Sr2NbTiO6 in P4/mmm
functional: DFT-PBE
a-axis lattice constant: 4.005 Å
c-axis length: 8.016 Å
calculated density: 5.322 g/cm3
avg. NN distance rNN: 2.148 Å
shortest O nearest-neighbour distance: 1.995 Å
first-shell O bond distance (max.): 2.012 Å

ordered PbZr0.5Hf0.5O3 in Fm-3m
functional: DFT-PBEsol
remark: doubtful
harmonic average of the effective mass of holes over crystal directions: 0.717 m0

ZrGeO4 in Pmn21
functional: HSE06@PBE
calculated lowest direct band-gap energy E_dir: 3.816 eV

In6Te3Se2S, 2D slab
functional: PBE+D3(BJ)
calculated bandgap: 0.94 eV

ScAlGa2O6 in R3
functional: SevenNet-l3i5 (machine-learned potential)
atomic volume: 10.2 Å3/atom

Li6LaYP4 in P2/m
functional: DFT-PBE
harmonic average of the effective mass of holes over crystal directions: 0.427 m0

Rb in Im-3m
functional: DFT (r2SCAN)
atomic volume: 94.9 Å3/atom
experimental value: volume = 88.14 Å³/atom (77 K, diffraction)

GeGa2Te4 in R-3m, +1.5% uniaxial strain along [0001]
functional: rev-vdW-DF2
a-axis lattice constant: 4.082 Å
c-axis length: 39.71 Å
calculated density: 6.281 g/cm3
avg. NN distance rNN: 2.813 Å
shortest Ga nearest-neighbour distance: 2.739 Å
first-shell Ga bond distance (max.): 3.069 Å

Cd3SnTe4 in Imma
functional: DFT-PBE
remark: doubtful
total-energy difference E − E(ordered P4/mmm): -8.371 meV atom⁻¹

RuRhAl2 in Fm-3m
functional: MACE-MPA-0 (machine-learned potential)
longitudinal wave velocity of the polycrystalline aggregate: 7.079 km/s
transverse sound velocity vt of the polycrystalline aggregate: 4.183 km/s
θD from elastic constants: 579.3 K

Ba3Hf2SnO9 in P-3m1
functional: MACE-MPA-0 (machine-learned potential)
lowest zone-centre optic mode frequency (negative when imaginary): 87.64 cm-1

PbAgOF in P4/nmm
functional: DFT-PBE
ΔEf: -0.96 eV atom⁻¹

Cd2SSe in P4/mmm, +2% biaxial strain in the (001) plane, other dimensions held
functional: PET-MAD-S 1.6 (machine-learned potential)
strain energy per atom: 8.397 meV atom⁻¹
average in-plane normal stress (+ tensile, − compressive): 2.931 GPa

SrC2-II in C2/c
functional: rSCAN
remark: doubtful
harmonic average of the effective mass of holes over crystal directions: 2.873 m0

MnFe2CoPd2 in P2/m
functional: PET-OMat-S (machine-learned potential)
Voigt–Reuss–Hill shear modulus: 56.60 GPa
Young's modulus E in the Hill approximation: 151.7 GPa

Cu2NF in P-4m2, at 5 GPa
functional: DFT (r2SCAN)
relative volume change: -4.075 %

zinc-blende AlP in F-43m
functional: GFN1-xTB (tight binding)
remark: without LO-TO splitting
ω_max(Γ): 369 cm-1
experimental value: zone-centre TO phonon = 439 cm⁻¹ (sphalerite, 298 K)

Ir4Ni2Ge3 in Amm2
functional: PET-OMat-S (machine-learned potential)
ΔEf: -0.08 eV atom⁻¹

VCrCSi in R3m
functional: DFT-PBEsol
net magnetization: 0.09 Bohr magnetons per atom

HfTa2C3 in C2/m
functional: DFT (r2SCAN)
DOS within ~0.4 eV of EF: 0.279 states/eV per atom

Ge2Ga2Te5 in P-3m1
functional: DFT (LDA)
atomic volume: 25.7 Å3/atom

Al4AsSb3 in I-42m, +2.4% biaxial strain in the (001) plane, other dimensions held
functional: DFT-PBEsol
electron band mass: 0.11 m0

ordered MoS1.5Se0.5 in P3m1, +3% biaxial strain in the (0001) plane
functional: PBE+D3(BJ)
strain energy per atom: 24.34 meV atom⁻¹
average in-plane normal stress (+ tensile, − compressive): 7.157 GPa

NaSbS3 in R3c
functional: PET-OMAD-S (machine-learned potential)
atomic volume: 22.5 Å3/atom